First-principles data

When NaCl-type strontium sulphide is calculated with PBE, the volume is 27.8 Å³/atom. Measurements on it find a volume of 27.26 Å³/atom (diffraction).